Simulation summary

According to DFT-HSE06, triclinic C₇H₉N₃O₄ (#2) has a computed band-gap energy of 2.84 eV. According to DFT-r2SCAN, orthorhombic Ca₂RhB₁₀ (#55) has a R at λ = 450 nm of 35 %, a R at λ = 550 nm of 41 %, a R at λ = 633 nm of 39 % and a R at λ = 650 nm of 38 %. According to DFT-r2SCAN, SrPt3Ga4 (P4/mmm) has a R at λ = 450 nm of 51 %, a R at λ = 550 nm of 63 %, a R at λ = 633 nm of 71 % and a R at λ = 650 nm of 73 %. According to DFT-HSE06, tetragonal copper selenophosphate (Cu₃PSe₄) (#121) has a computed minimum vertical gap between the valence and conduction bands of 1.01 eV, a computed SOC-corrected band gap of 0.88 eV and a computed SOC-corrected minimum direct gap of 0.93 eV. When Cu3PSe4 (Pmn21) is measured, the band gap is 1.4 eV (powder, 295 K, diffuse reflectance) and the band gap is 1.35 eV (optical band gap). At the DFT-r2SCAN level, orthorhombic Pd₅In₆ (#71) shows a mean Bader charge on palladium atoms of -0.66 e and a mean Bader charge on indium atoms of 0.55 e. According to DFT-r2SCAN, tetragonal Ca₄AgSn₃ (#123) has an average Bader volume of Ca of 15.1 Å³, an average Bader volume of Ag of 33.1 Å³ and an average Bader volume of Sn of 41.8 Å³. At the DFT-r2SCAN level, tetragonal YAuAl₃ (#107) (remark: metallic, and in good metals electrons carry most of the heat) shows an electronic heat conductivity λ_e at room temperature by the Wiedemann–Franz–Lorenz law of 42 W/m-K, a ratio of bulk to shear moduli (K/G) of 2.24, a v_l of 5.01 km/s, a transverse wave speed c_T of 2.65 km/s, a Debye velocity of 2.96 km/s, a Debye temperature θ_D of 328 K and a minimum phonon thermal conductivity of 0.79 W/m-K. At the DFT-r2SCAN level, La2MgNi3Sb4 (P-4m2) shows an average Bader volume of La of 23.1 Å³, an average Bader volume of Mg of 6.3 Å³, an average Bader volume of Ni of 16.3 Å³ and an average Bader volume of Sb of 28.7 Å³. At the DFT-r2SCAN level, orthorhombic Hf₃Ni₄P₄ (#71) shows a ρλ figure of merit along the worst transport axis of 37.8 ×10⁻¹⁶ Ω m². According to DFT-r2SCAN, ScCoSn3 (Cmmm) has a tin 5p occupation number per atom of 2.8 and a barycentre of the filled part of the Sn 5p band referenced to the Fermi energy of -3.27 eV. At the DFT-r2SCAN level, monoclinic Tl₂Ni(CN)₄ (#14) shows a d_NN(C–N) of 1.16 angstrom, a d_NN(Ni–C) of 1.84 angstrom and a d_NN(Tl–N) of 2.80 angstrom. According to DFT-r2SCAN, LaFeGeSi (P21/m) has a bulk modulus B of 88 GPa. At the DFT-r2SCAN level, Cu2Pd3O8 (C2/m) shows a d_NN(Pd–O) of 1.96 angstrom and a d_NN(Cu–O) of 1.99 angstrom. At the DFT-r2SCAN level, tetragonal Cu₄HfSe₄ (#121) shows a mean Bader charge on copper atoms of 0.35 e, a mean Bader charge on hafnium atoms of 1.81 e and a mean Bader charge on selenium atoms of -0.80 e. At the r2SCAN+rVV10 level, hexagonal BaAuP (#194) shows an ε′(633 nm) of 13 and an imaginary dielectric function ε_2(633 nm) of 9.4. According to r2SCAN+rVV10, wurtzite-stannite Ag₂HgSnS₄ has a rate of change of the band gap with pressure of 19.9 meV/GPa, a computed band gap volume deformation potential of -1.16 eV, a computed derivative of the smallest direct gap with respect to ln V of -1.16 eV and a bulk modulus B of 58.4 GPa. At the DFT-r2SCAN level, Ti2VB2 (Immm) shows a Ti 3d PDOS at E_F (states/eV/Ti atom) of 0.83, a V 3d PDOS at E_F (states/eV/V atom) of 0.85 and a B 2p PDOS at E_F (states/eV/B atom) of 0.10. At the DFT-r2SCAN level, monoclinic La₃Cu₂Ag₄ (#12) shows a ħω_p of 4.49 eV, a Fermi velocity v_F (rms) of 5.33 ×10⁵ m/s, a bulk resistivity × electron mean free path of 13.7 ×10⁻¹⁶ Ω m², a minimum plasma energy ħω_p of 3.76 eV, a largest principal value of ω_p of 4.87 eV and a resistivity–mean free path product along the best axis of 11.6 ×10⁻¹⁶ Ω m². According to DFT-r2SCAN, orthorhombic GdAu (#63) has a mean Bader charge on gadolinium atoms of 1.58 e and a mean Bader charge on gold atoms of -1.58 e. At the r2SCAN+rVV10 level, Pa2O3Br4 (C2/m) shows an average volume per atom of 22.8 Å³ per atom. According to r2SCAN+rVV10, orthorhombic ZnSbI (#63) has an enthalpy of formation of -0.36 eV atom⁻¹. At the DFT-r2SCAN level, cubic HfRhCuSn (#216) shows a tin 5s occupation number per atom of 1.3, a barycentre of the filled part of the Sn 5s band referenced to the Fermi energy of -8.81 eV, a tin 5p occupation number per atom of 3.1 and a barycentre of the filled part of the Sn 5p band referenced to the Fermi energy of -3.94 eV. At the DFT-r2SCAN level, La4SiSb (C2/c) shows a logarithmic volume derivative of the magnetic moment of 2.20 and a bulk modulus B of 39.4 GPa. According to r2SCAN+rVV10, monoclinic barium tartrate (C₄H₄BaO₆) (#14) has a barium 5p occupation number per atom of 6.0, a centre of gravity of the occupied Ba 5p states with respect to the top of the valence band of -10.18 eV, a hydrogen 1s occupation number per atom of 0.5, a centre of gravity of the occupied H 1s states with respect to the top of the valence band of -5.73 eV, a carbon 2p occupation number per atom of 2.2 and a centre of gravity of the occupied C 2p states with respect to the top of the valence band of -5.58 eV. According to r2SCAN+SOC, orthorhombic BaBi₂Se₄ (#63) has a SOC-corrected r2SCAN band gap of 0.25 eV. At the r2SCAN+SOC level, trigonal RbTlRhF₆ (#149) shows a MCA constant of -0.66 MJ/m³ and an anisotropy energy E_ani of -0.74 meV per magnetic atom. At the r2SCAN+U level, Ba2NpNbO6 (C2/m) shows an energy above the convex hull of 25 meV atom⁻¹ and a ρ of 7.34 g/cm³. At the DFT-r2SCAN level, HfPt12In3 (P4/mmm) shows an enthalpy of formation of -0.64 eV atom⁻¹. According to DFT-HSE06, monoclinic Tl₂RuCl₄F₂ (#12) has a computed minimum vertical gap between the valence and conduction bands of 1.92 eV. At the DFT-r2SCAN level, LaIrPF (P4/nmm) shows a V_zz(F) of 1.55 ×10²¹ V/m² and an asymmetry parameter η of the F EFG tensor of 0.00. At the DFT-r2SCAN level, orthorhombic Sc₃Co₂Si₇ (#65) shows an imaginary part of the dielectric constant due to interband transitions at 0.5 eV of 60, an imaginary part of the dielectric constant due to interband transitions at 0.75 eV of 38, an imaginary part of the dielectric constant due to interband transitions at 1 eV of 28, an imaginary part of the dielectric constant due to interband transitions at 1.25 eV of 23, an imaginary part of the dielectric constant due to interband transitions at 1.5 eV of 26 and an imaginary part of the dielectric constant due to interband transitions at 2 eV of 25. At the DFT-r2SCAN level, Sc3Ni2IrSn3 (P-62m) shows a tin 5s occupation number per atom of 1.4, a barycentre of the filled part of the Sn 5s band referenced to the Fermi energy of -8.10 eV, a tin 5p occupation number per atom of 3.1 and a barycentre of the filled part of the Sn 5p band referenced to the Fermi energy of -3.21 eV.